Q: What does DFT-HSE06 give for MgHgZnSe3 (P3m1) (-3% biaxial strain in the (11-20) plane)?
A: The theoretical band gap is 1.2 eV.

Task: estimate the mBEEF result for δ′-NNb ((11-20) in-plane biaxial strain of +0.5%).
Answer: V/N 11 Å³ per atom
In experiments on unstrained NNb (P63/mmc), the volume is 10.55 Å³/atom (diffraction).